{"compound": "SnSi3", "space_group": "R3m", "system": "+1.5% uniaxial strain along [0001]", "method": "RPBE", "V/N [Å3/atom]": 25.0}
{"compound": "MoN2Nb", "space_group": "P-3m1, #164", "system": "ε_biax = -1.5% in the (0001) plane", "method": "PET-MAD-S 1.6 (machine-learned potential)", "V/N [Å3/atom]": 10.2}
{"compound": "Ga7Te10", "space_group": "R32, #155", "system": "at a pressure of 2 GPa", "method": "r2SCAN", "volume strain ε_V [%]": -7.301}
{"compound": "CdO4Sn3", "space_group": "P4mm, #99", "method": "HSE06@PBE", "theoretical lowest direct band-gap energy E_dir [eV]": 1.807}
{"compound": "PdPtTe2", "space_group": "P-3m1", "system": "+2.4% uniaxial strain along [1-100]", "method": "PBE", "electronic DOS in a window of about ±0.2 eV centered on the Fermi energy [states/eV per atom]": 0.527, "elastic strain energy [meV atom⁻¹]": 1.981, "uniaxial stress (tension positive) [GPa]": 1.157}
{"compound": "N8Si3Zr3", "space_group": "R3, #146", "method": "SevenNet-l3i5 (machine-learned potential)", "Voigt–Reuss–Hill shear modulus [GPa]": 71.71, "Hill-averaged Young's modulus [GPa]": 186.2, "single-crystal elastic constant C11 [GPa]": 248.5, "single-crystal elastic constant C12 [GPa]": 103.2, "single-crystal elastic constant C13 [GPa]": 87.76, "single-crystal elastic constant C33 [GPa]": 339.3}
{"compound": "CoNi3Si8", "space_group": "Pmmm, #47", "method": "RPBE", "remark": "doubtful", "electronic DOS in a window of about ±0.4 eV centered on the Fermi energy [states/eV per atom]": 0.186}
{"compound": "ScInO3", "space_group": "Cm", "method": "MACE-MPA-0 (machine-learned potential)", "V/N [Å3/atom]": 13.0}
{"compound": "BeGeS3", "space_group": "R3m, #160", "system": "ε_biax = -2.4% in the (0001) plane", "method": "PET-MAD-S 1.6+D3(BJ) (machine-learned potential)", "elastic strain energy [meV atom⁻¹]": 18.08, "average in-plane stress (σ_xx + σ_yy)/2 (tensile > 0) [GPa]": -6.632}
{"compound": "AlVSe4", "space_group": "Cmmm", "system": "at 5 GPa", "method": "PET-OMat-S (machine-learned potential)", "V/N [Å3/atom]": 20.6}
{"compound": "Ni3Sb", "space_group": "P63/mmc", "method": "PBEsol", "theoretical band gap E_g [eV]": 0.00}
{"compound": "CuO4Sn3", "space_group": "P4mm, #99", "method": "MACE-MPA-0 (machine-learned potential)", "remark": "doubtful: it includes the strain energy of another functional's geometry", "formation energy per atom [eV per atom]": -1.19}
{"compound": "Cr2VTe4", "space_group": "C2/m", "system": "-3% biaxial strain in the (001) plane, other dimensions held", "method": "LDA", "magnetization M [Bohr magnetons per atom]": 1.00}
{"compound": "In2GaAlP4", "space_group": "R3m", "system": "+1.2% uniaxial strain along [11-20]", "method": "PBE", "theoretical lowest direct band-gap energy E_dir [eV]": 0.746}
{"compound": "paraelectric LiNbO3", "space_group": "R-3c, #167", "system": "at a pressure of 8 GPa", "method": "PBEsol", "conduction-band effective mass [m₀]": 0.59}
{"compound": "HfN2Zr", "space_group": "P-3m1, #164", "system": "+1.5% axial strain along [11-20] at fixed cross-section", "method": "MACE-MPA-0 (machine-learned potential)", "elastic strain energy [meV atom⁻¹]": 3.764, "uniaxial stress (tension positive) [GPa]": 6.623}
{"compound": "AsGa2P", "space_group": "P3m1, #156", "system": "at a pressure of 3 GPa", "method": "GFN1-xTB (tight binding)", "remark": "without LO-TO splitting", "highest Γ-point phonon frequency [cm^-1]": 326}
{"compound": "Hf2S6Zr", "space_group": "P-3m1, #164", "system": "[1-100] axis strained uniaxially by -0.75%", "method": "PBE+D3(BJ)", "wavenumber of the lowest-lying optical phonon at the Brillouin zone centre (negative if imaginary) [cm^-1]": 21.99, "average electronic part of the relative permittivity": 9.501, "mean long-wavelength refractive index": 3.082}
{"compound": "Ga2SeTe", "space_group": "P3m1, #156", "method": "LDA", "remark": "doubtful: it includes the strain energy of another functional's geometry", "formation energy per atom [eV per atom]": -0.41}
{"compound": "AlGaO3", "space_group": "Pm-3m, #221", "system": "in the InAlO3 lattice", "method": "LDA", "electronic DOS in a window of about ±0.2 eV centered on the Fermi energy [states/eV per atom]": 0.438, "Voigt–Reuss–Hill shear modulus [GPa]": 65.64, "Hill-averaged Young's modulus [GPa]": 173.2, "single-crystal elastic constant C11 [GPa]": 250.3, "single-crystal elastic constant C12 [GPa]": 114.5, "single-crystal elastic constant C44 [GPa]": 64.16}
{"compound": "wurtzite GaAs", "space_group": "P63mc", "system": "+2.4% biaxial strain in the (0001) plane", "method": "PBE+D3(BJ)", "elastic strain energy [meV atom⁻¹]": 12.86, "average in-plane stress (σ_xx + σ_yy)/2 (tensile > 0) [GPa]": 3.550}
{"compound": "rock-salt PbSe", "space_group": "Fm-3m, #225", "experiment": "shear modulus 25.4 GPa, Young's modulus 64.3 GPa (polycrystal, resonant ultrasound spectroscopy), C11 124 GPa (300 K), C12 19 GPa (300 K), C44 15.9 GPa (300 K), Poisson's ratio 0.29 (300 K, from measured sound speeds, ultrasonic pulse-echo)", "method": "PET-OMAD-S (machine-learned potential)", "Voigt–Reuss–Hill shear modulus [GPa]": 21.63, "Hill-averaged Young's modulus [GPa]": 56.37, "single-crystal elastic constant C11 [GPa]": 123.6, "single-crystal elastic constant C12 [GPa]": 9.79, "single-crystal elastic constant C44 [GPa]": 9.78, "polycrystalline Poisson's ratio ν (Hill average)": 0.303}
{"compound": "HfO7SiY2", "space_group": "Cm, #8", "method": "r2SCAN", "remark": "doubtful: it includes the strain energy of another functional's geometry", "formation energy per atom [eV per atom]": -3.66}
{"compound": "KNb2O6Sc", "space_group": "P4/mmm, #123", "method": "PBE", "a [Å]": 4.021, "unit-cell parameter c [Å]": 7.940, "ρ [g/cm³]": 4.734, "mean nearest-neighbor separation [Å]": 2.147}